Computed values

Within GGA-PBEsol, monoclinic Ge₂Si₄Ti₂W [C2/m, no. 12] is found to have a formation enthalpy of -0.40 eV atom⁻¹.
Within DD-RSH-CAM, trigonal INiO₆Rb [P312, no. 149] (at 1.5 GPa) is found to have a computed minimum direct band gap of 4.761 eV and a median photon energy of the optical transitions of 8.587 eV.
monoclinic Cu₃GeO₄ [Pc, no. 7] was studied in GGA-PBEsol, where its net magnetic moment μ equals 0.12 μB per atom.
Within PET-OMat-S (machine-learned potential), tetragonal Nb₂Ni [I4/mcm, no. 140] is found to have a minimum optical phonon frequency ω_min at the Γ point (imaginary modes negative) of 124.1 1/cm.
Within DFT-LDA, CsCuAs [C2/m] (-1% biaxial strain in the (100) plane) is found to have a DOS within ~0.2 eV of EF of 0.702 states/eV per atom.
monoclinic ordered Zn₀.₃₇₅Hg₀.₆₂₅S [Pm, no. 6] (at the lattice parameters of Zn₃Cd₅S₈) was studied in HSE, where its mean NN distance equals 2.425 angstrom and its mean bond length between the Hg site and its 4 nearest neighbours equals 2.544 angstrom.
YTaN2O [Fmmm] was studied in HSE, where its computed electronic band gap equals 1.71 eV. Experiment gives YTaN2O (alloy, Pnma) a band gap of 2.1 eV (diffuse reflectance).
Within HSE, CoGa2S4 [P-3m1] is found to have a computed electronic band gap of 0.00 eV.
Within vdW-DF3-opt1, triclinic C₁₈H₁₀F₂N₂O₄ [P1̄, no. 2] (at 3 GPa) is found to have a DOS within ~0.4 eV of EF of 0.076 states/eV per atom.
Within r²SCAN, orthorhombic Al₅Co₆Ga [Cmmm, no. 65] ((001) in-plane biaxial strain of +1%) is found to have a lattice constant a of 4.038 angstrom, a b lattice parameter of 12.11 angstrom, a cell length c of 5.611 angstrom, a mass density of 6.757 g/cc, a mean NN distance of 2.453 angstrom and a minimum distance from Co to its nearest neighbors of 2.448 angstrom.
Rh5Cu4 [I4/mmm] was studied in N12 (remark: doubtful: it includes the strain energy of another functional's geometry), where its formation enthalpy equals 0.10 eV atom⁻¹.
hexagonal Au₂BaSi [P6₃/mmc, no. 194] (at the lattice parameters of BaNi₂Si) was studied in MACE-MPA-0 (machine-learned potential), where its polycrystalline shear modulus in the Voigt-Reuss-Hill approximation equals 41.76 GPa, its VRH-averaged elastic modulus E equals 115.7 GPa, its elastic tensor component C11 equals 237.0 GPa, its elastic tensor component C12 equals 154.2 GPa, its elastic tensor component C13 equals 149.1 GPa and its elastic tensor component C33 equals 171.2 GPa.